Calculated properties

Compound	Symmetry	Case	Method	Remark	Result	experiment
YSc4N5	I4/m, tetragonal	-	PET-OMat-S (machine-learned potential)	-	stiffness matrix element C44 148.8 GPa; Poisson's ratio ν_H in the Hill approximation 0.194; aggregate compressional wave velocity V_P 8.976 km s⁻¹; transverse elastic wave velocity in the polycrystal 5.532 km s⁻¹; θ_D from elastic constants 789.3 K	-
Al6PAs2Sb3	P3m1, trigonal	-	PET-OMat-S (machine-learned potential)	-	mean atomic volume 26 Å^3/atom	-
SrHg	Pm-3m	-	MS2	-	electronic density of states near the Fermi level (within about 0.2 eV) 0.661 states/eV per atom; Fermi velocity averaged over the Fermi surface 6.441 10⁵ m/s	-
In2AlP2As	P3m1, trigonal	-	PBE	-	E_f -0.3 eV atom⁻¹	-
Tb2FeHg8	P4/mmm, tetragonal	-	PBE	-	unit-cell edge length a 4.729 Å; lattice parameter c 11.77 Å	-
AuGaTe2	R-3m	at 4 GPa	PBE+D3	-	calculated bandgap energy 0.0 eV	-
Zr3Ti2Si3	P6_3/mcm, hexagonal	-	r2SCAN	-	unit-cell edge length a 7.795 Å; lattice parameter c 5.325 Å; calculated density 5.376 g cm⁻³; nearest-neighbor distance averaged over all atoms 2.703 Å	-
Ga2InSb3	P3m1	-	PET-MAD-S 1.6 (machine-learned potential)	without LO-TO splitting	ω_max(Γ) 212 cm⁻¹	-
MgAuF3	Pm-3m, cubic	cell parameters taken from MgHgF3	WC	doubtful: the gap is so narrow that the bands may be crossed or inverted	calculated lowest direct bandgap 0.772 eV	-
MnNi2Al	Fm-3m, cubic	+3% strain along [001], no Poisson relaxation	PBEsol	-	nearest-neighbor distance averaged over all atoms 2.498 Å; shortest Al–neighbor distance in the first coordination shell 2.498 Å; distance from aluminum to the furthest atom in its first coordination sphere 2.498 Å	-
CdSnS2	P4/mmm, tetragonal	-	PW91	-	electronic density of states near the Fermi level (within about 0.2 eV) 0.170 states/eV per atom	-
GaS (gallium(II) sulfide)	-	free-standing 2D crystal	HSE06@PBE	-	calculated bandgap energy 3.5 eV	-
siderite (FeCO3)	R-3c	spins alternating (10-10) planes	rVV10	-	calculated bandgap energy 0.2 eV	-
Fe3ZnC	Pm-3m	-	PBEsol	-	net magnetization 0.8 μB/atom	-
BaSrHf2O6	Fm-3m	-	SevenNet-l3i5 (machine-learned potential)	-	mean atomic volume 15 Å^3/atom	-
CdI2-type manganese iodide	-	under 2 GPa	rev-vdW-DF2	not the ground state	lowest optical phonon frequency at Γ (imaginary shown as negative) 71.49 cm⁻¹	-
FeCoPtNi	Pmmm, orthorhombic	-1.6% isotropic strain within the (010) plane	optB88-vdW	-	electronic density of states near the Fermi level (within about 0.2 eV) 0.734 states/eV per atom; Fermi velocity averaged over the Fermi surface 3.710 10⁵ m/s; spin polarization around the Fermi energy -46.79 %; highest spin moment of any atom 2.920 μB; strain energy E_s 5.833 meV per atom; average of the two in-plane principal stresses (tension taken as positive) -4.177 GPa	-
SnS2	P6222	-	PBEsol	-	mean atomic volume 36 Å^3/atom	-
ordered FeSe0.5Te0.5	P4mm, tetragonal	-	r2SCAN	-	net magnetization 1.2 μB/atom	-
ordered CdS0.5Te0.5	P3m1, trigonal	+0.75% isotropic strain within the (0001) plane	HSE06	-	calculated lowest direct bandgap 0.712 eV	-
rhombohedral Ba2BiTaO6	-	+2% uniaxial strain parallel to [1-100]	HSE06@PBE	doubtful: the cells may differ in a second way, such as a distortion that only some of them made, so their differences needn't come from the stated change	calculated bandgap energy 3.6 eV	Ba2BiTaO6 (R-3): band gap 3.2 eV (film, 40 nm, optical absorption)
MnNi3Al2	P4/mmm	-	PBEsol	without LO-TO splitting	ω_max(Γ) 343 cm⁻¹	-
SnPtSe4	P2/m, monoclinic	+1% isotropic strain within the (100) plane	rev-vdW-DF2	-	mean atomic volume 23 Å^3/atom	-
VNb5N6	P-6m2, hexagonal	-1% isotropic strain within the (11-20) plane	WC	-	electronic density of states near the Fermi level (within about 0.4 eV) 0.277 states/eV per atom	-